DFT results

LaLuAl₂O₆ (P4/mmm, No. 123), at p = 2.5 GPa by DFT (PBEsol) → calculated Eg (direct) 3.619 eV
GaAl2As3 (P3m1) by LDA+SOC → calculated Eg (direct) 0.866 eV
CrMoO₆ (Pm, No. 6) by HSE06 hybrid DFT → calculated Eg (direct) 2.674 eV
hexagonal zinc telluride (P6₃mc, No. 186), at p = 6 GPa by SCAN → calculated Eg (direct) 1.950 eV; vs experiment: ZnTe (P63mc): band gap 2.3 eV (nanostructure, micro-photoluminescence of single nanowires at room temperature)
ordered RbGeCl₁.₅I₁.₅ (Pmmm, No. 47), cell parameters taken from Rb₂Sn₂Cl₃I₃ by HSE06@PBE → calculated Eg (direct) 1.404 eV
cubic LaAlO3 (Pm-3m) by GW (G₀W₀@PBE) → calculated Eg (direct) 4.926 eV; vs experiment: LaAlO3 (perovskite, R-3c): band gap 5.6 eV
ordered CuIn₀.₅Al₀.₅O₂ (P3̄m1, No. 164), cell parameters taken from Cu₂InGaO₄ by DFT (PBEsol) → calculated Eg (direct) 1.215 eV
PbSnSTe (Amm2, No. 38) by HSE06 hybrid DFT → calculated Eg (direct) 1.052 eV